How well do first-principles methods describe C2H6AlCl3Te (Pbcm)?

Volume
- calculated, r²SCAN+rVV10: 15.96 Å³/atom
- expt.: 16.57 Å³/atom (100 K, diffraction)